Simulation summary

rocksalt ZnO (Fm-3m, No. 225), uniaxial strain ∥ [001]: +1% by PBEsol → volume 10 Å³ per atom; vs experimental value: unstrained ZnO (P63mc): volume 11.90 Å³/atom (293 K, diffraction)
IrRuCuAl (F-43m) by WC → volume 13 Å³ per atom
L10 PtMn, uniaxial strain ∥ [001]: -0.8% by r2SCAN → volume 15 Å³ per atom; vs experimental value: unstrained PtMn (P4/mmm): volume 13.79 Å³/atom (diffraction)
Ga4AlBN6 (R3, No. 146), under 2 GPa pressure by HSE06 → volume 10 Å³ per atom
NiO (R-3m, No. 166), uniaxial strain ∥ [11-20]: -2.25% by r2SCAN → volume 9 Å³ per atom; vs experimental value: unstrained NiO (Fm-3m): volume 9.11 Å³/atom (diffraction)
GeSi5C2 (Pmm2, No. 25) by HSE06 → volume 15 Å³ per atom
HgZn2CdTe4 (Pm, No. 6) by PBEsol → volume 31 Å³ per atom
CsKRb2Mg4Sb4 (I4mm) by r2SCAN → volume 34 Å³ per atom
Heusler MnFe2Si, uniaxial strain ∥ [001]: +1.5% by PET-OMat-S (machine-learned potential) → volume 11 Å³ per atom; vs experimental value: unstrained MnFe2Si (Fm-3m): volume 10.92 Å³/atom (diffraction)
CuPdAs (P4/nmm, No. 129) by HSE06 → volume 15 Å³ per atom
HfPt2S4Se2 (P-3m1, No. 164) by BEEF-vdW (remark: doubtful: it relaxed to a cell whose proportions differ from the given one's by over 8%) → volume 24 Å³ per atom
Sb2GeO5 (Cmc2_1, No. 36) by MACE-MPA-0 (machine-learned potential) → volume 15 Å³ per atom
Hg4Se3Te (R3m), +1.2% biaxial strain in the (11-20) plane by PBEsol → volume 31 Å³ per atom
Ag2CuAsTe4 (I-4, No. 82), under biaxial strain of +1% in the (110) plane by PBEsol → volume 29 Å³ per atom
Pd2Ni (I4/mmm, No. 139), uniaxial strain ∥ [001]: +2% by HSE06 → volume 14 Å³ per atom
Zr2SSeTe2 (P3m1, No. 156), uniaxial strain ∥ [11-20]: -1% by HSE06+D3(BJ) → volume 25 Å³ per atom